DFT results

| crystal | space group | theory | remark | ΔHf [eV per atom] | measured |
|---|---|---|---|---|---|
| intermetallic TaNbCo₃Cu | R3m | MACE-MPA-0 (machine-learned potential) | - | -0.11 | - |
| platinum tin silicide Pt₂SnSi₂ | P6₃/mmc | BEEF-vdW | - | -0.46 | - |
| Pb₂GeMgTe₄ | Cmmm | PET-OMat-S (machine-learned potential) | - | -0.36 | - |
| lead tin sulfide Pb₄SnS₅ | R3̄m | MACE-MPA-0 (machine-learned potential) | - | -0.51 | - |
| Ti6IrBi | Pm-3 | vdW-DF-cx | - | -0.38 | - |
| SrCaCuO₂F₂ | Cmcm | DFT (PBEsol) | - | -2.70 | - |
| intermetallic AuSn | P4/mmm | WC | - | -0.07 | AuSn (P63/mmc): formation enthalpy = -30.5 kJ/mol (at 273 K, by metal solution calorimetry) |
| intermetallic Ca₂CoZn₂ | Immm | DFT (r2SCAN) | doubtful: it includes the strain energy of another functional's geometry | -0.03 | - |
| Sn₃SSeTe | Imm2 | DFT (PBEsol) | - | -0.37 | - |
| intermetallic Ta₅Sn₃ | I4/mcm | r²SCAN+rVV10 | doubtful: it includes the strain energy of another functional's geometry | -0.02 | - |
| magnesium lanthanum zirconium oxide MgLa₂ZrO₆ | R3̄ | GAM | - | -2.88 | - |
| VPtTe4 | P2/m | rev-vdW-DF2 | - | -0.28 | - |
| intermetallic TaRh₂Al₅ | I4/mmm | DFT (r2SCAN) | - | -0.72 | - |
| molybdenum thallium fluoride MoTlF₆ | Fm3̄m | DFT (PBEsol) | - | -2.34 | - |
| CaIn2SrCl6 | R3 | DFT (PBEsol) | - | -1.78 | - |
| Fe2Ru4InGa | P4/mmm | DFT (LDA) | - | 0.07 | - |
| GeSiO4 | Cmmm | DFT (PBEsol) | - | -2.24 | - |
| titanium platinum nickel silicide Ti₂PtNiSi₂ | R3m | DFT (r2SCAN) | - | -0.92 | - |
| calcium lead bromide Ca₂PbBr₆ | P3̄1m | rev-vdW-DF2 | - | -1.93 | - |
| potassium hexafluorostannate (K₂SnF₆) | Fm3̄m | DFT (r2SCAN) | - | -2.94 | - |
| Mg₈S₃Se₄Te | P4/mmm | PET-OMat-S (machine-learned potential) | - | -1.21 | - |
| YbBi2O4I | P4/mmm | optPBE-vdW | - | -1.82 | - |
| SrAl2ZrO6 | R32 | RPA@r²SCAN | - | -3.32 | - |
| NbW₂S₄Se₂ | P3̄m1 | rev-vdW-DF2 | - | -0.72 | - |